Q: What does PET-MAD-S 1.6 (machine-learned potential) give for L12 PbPt₃ (space group Pm-3m)?
A: The average volume per atom is 17.3 Å3/atom.
Measurements on PbPt3 (Pm-3m) find a volume of 16.71 Å³/atom (diffraction).

Task: estimate the PBEsol result for NaLi2YP2 (space group P-3m1).
Answer: average volume per atom 17.2 Å3/atom

Q: What does PBEsol give for Ge₉PbSn₂ (space group P3m1)?
A: The formation energy per atom is 0.10 eV per atom.

Q: What does WC give for the magnesium mercury tin phosphide MgHgSn₂P₄ (space group I-4) (uniaxially strained by -1.6% along [001])?
A: The calculated minimum direct band gap is 0.486 eV.

Task: estimate the PBEsol result for the lithium calcium yttrium fluoride LiCaYF₆ (space group P3) (remark: without LO-TO splitting).
Answer: highest Γ-point phonon frequency 435 cm⁻¹

Q: What does PBEsol give for the cesium lead manganese bromide Cs₂PbMnBr₆ (space group P-3m1)?
A: The magnetization M is 0.50 μB/atom.

Task: estimate the MS1 result for Sr4SnP (space group P4/mmm).
Answer: formation energy per atom -0.74 eV per atom

Q: What does HSE06 give for the Sr-Ir-Au compound Sr₄IrAu (space group P4/mmm)?
A: The near-Fermi-level density of states (DOS, window half-width ≈ 0.4 eV) is 0.273 states/eV per atom.

Task: estimate the GW (G0W0@HSE06) result for B₃InN₃P (space group R3m).
Answer: calculated minimum direct band gap 1.582 eV

Q: What does MACE-MPA-0 (machine-learned potential) give for the calcium silver gold oxide Ca₂AgAuO₄ (space group C2/m) (remark: without LO-TO splitting)?
A: The highest Γ-point phonon frequency is 466 cm⁻¹.

Task: estimate the HSE06 result for MgMn₃SeTe₃ (space group C2) (remark: doubtful: it includes the strain energy of another functional's geometry).
Answer: formation energy per atom -0.83 eV per atom

Task: estimate the r²SCAN result for wurtzite BP (space group P6₃mc) (uniaxially strained by +0.8% along [0001]).
Answer: average transverse strain -0.031 %

Task: estimate the PET-OMat-S (machine-learned potential) result for AlCu₂InPt₂Ti₂ (space group P-4m2).
Answer: average volume per atom 15.4 Å3/atom

Q: What does BEEF-vdW give for the Ca-Au-Ag-Zn compound CaAu₂AgZn₂ (space group P-3m1) ((0001)-plane biaxial strain: -3%, cell clamped out of plane)?
A: The calculated bandgap is 0.00 eV.

Task: estimate the PET-MAD-S 1.6 (machine-learned potential) result for HfWAu8 (space group Cmmm).
Answer: formation energy per atom -0.03 eV per atom

Task: estimate the HSE12 result for CsF₆HHf (space group P1).
Answer: Debye temperature derived from elastic moduli 115.9 K

Q: What does MS-PBEl give for HfGeTe (space group P4/nmm)?
A: The near-Fermi-level density of states (DOS, window half-width ≈ 0.2 eV) is 0.192 states/eV per atom.

Task: estimate the TM result for ISSc (space group R-3m).
Answer: electron band mass 2.28 m_0

Task: estimate the HSE06 result for CuSbTe (space group Pmn21) (on the lattice of NiSbTe).
Answer: near-Fermi-level density of states (DOS, window half-width ≈ 0.2 eV) 0.351 states/eV per atom

Q: What does PET-MAD-S 1.6 (machine-learned potential) give for MgSe₃Te₂Zn₄ (space group Cm) (under biaxial strain of -1% in the (001) plane)?
A: The average volume per atom is 25.4 Å3/atom.

Q: What does r²SCAN give for the magnesium beryllium phosphide Mg₂BeP₂ (space group P3m1)?
A: The ρ is 2.237 g/cc, the average nearest-neighbor distance ⟨d_NN⟩ is 2.387 Å, the lattice parameter a is 3.814 Å and the c lattice constant is 7.043 Å.

Task: estimate the r2SCAN+rVV10 result for AlB2N3 (space group Cm) (at 12 GPa).
Answer: calculated minimum direct band gap 3.801 eV

Q: What does r²SCAN give for the niobium titanium aluminum carbide Nb₂TiAlC₂ (space group P6₃mc)?
A: The phonon contribution to the basal-plane electrical resistivity at 300 K is 22.11 μΩ·cm, the c-axis electron-phonon resistivity at 300 K is 46.91 μΩ·cm, the electron-phonon coupling constant λ is 0.284 and the electron mean free path at 300 K is 7.947 nm.

Q: What does LDA give for the Li-Pd-Cu compound Li₂PdCu₉ (space group P-3m1)?
A: The average volume per atom is 11.2 Å3/atom.

Task: estimate the PBEsol result for Ga2Al2As3Bi (space group Cmm2) (remark: without LO-TO splitting).
Answer: highest Γ-point phonon frequency 343 cm⁻¹

Task: estimate the B1WC result for the niobium vanadium oxide NbVO₅ (space group P4/nmm).
Answer: calculated minimum direct band gap 3.066 eV

Q: What does PET-OMAD-S+D3(BJ) (machine-learned potential) give for Mg₃STe₂ (space group P-3m1) (under biaxial strain of +2% in the (10-10) plane)?
A: The average volume per atom is 22.4 Å3/atom.

Task: estimate the HSE06 result for the Cu-Ag compound Cu₅Ag₃ (space group Amm2).
Answer: calculated bandgap 0.00 eV

Task: estimate the r²SCAN result for O₂Ti(B) (space group C2/m) ([001]–[010] shear strain: +2.25%) (remark: without LO-TO splitting).
Answer: highest Γ-point phonon frequency 850 cm⁻¹
In experiments on TiO2 (C2/m), the highest zone-centre phonon is 857 cm⁻¹ (nanostructure, Raman spectroscopy).

Q: What does HSE06 give for rutile GeO₂ (space group P4₂/mnm) (uniaxially strained by -0.8% along [001])?
A: The calculated minimum direct band gap is 3.786 eV.
When unstrained GeO2 (rutile, P42/mnm) is measured, the band gap is 4.68 eV (10 K, optical absorption).

Task: estimate the PBEsol+DMFT result for AsRuSb (space group P2₁/c).
Answer: largest long-lived d-shell local moment in the paramagnetic state 0.094 μ_B, largest instantaneous d-shell moment m_inst 1.447 μ_B and quasiparticle mass enhancement 1.103

Task: estimate the WC result for the Hf-Nb-Mo compound HfNb₂Mo₃ (space group Cmmm).
Answer: near-Fermi-level density of states (DOS, window half-width ≈ 0.2 eV) 0.922 states/eV per atom